Computed values

ordered AlTe0.5Se0.5 in R3m, free-standing 2D crystal, thickness of 3 layers by PBE+D3(BJ) => energy of cleavage 0.30 J/m^2
ordered Hf0.5Ti0.5N in P3m1 by DFT-PBE => cell parameter a 3.128 Å, unit-cell parameter c 15.14 Å
In in Im-3m, Cd substituting for In, 1 in 32 by DFT-r2SCAN (remark: doubtful) => ΔE_sub 0.01 eV
CuSnO2 in P4mm by PBE+D3(BJ) => cell volume per atom 15.5 Å3/atom
SnO, neutral V_{Sn} in a sheet, O-rich case, periodic cell with 36 atoms by DFT-PBEsol (remark: doubtful) => energy of formation 0.60 eV
ordered NiGe0.5Si0.5, film with its surfaces parallel to the (100) planes, ca. 9 Å thick, outermost germanium exchanged for platinum by DFT (LDA) => N(E) within ~0.2 eV of EF 0.479 states/eV per atom
Cd8Zn4SeS7Te4 in P1 by HSE06@PBE => calculated energy band gap 1.57 eV
MnTe2 in Pa-3 by DFT-PBEsol (remark: not the ground state) => N(E) within ~0.4 eV of EF 0.882 states/eV per atom, spin polarization around the Fermi energy -75.20 %, largest on-site spin moment 1.206 μ_B [experiment: ordered moment = 4.28 μB (for Mn, at 4 K)]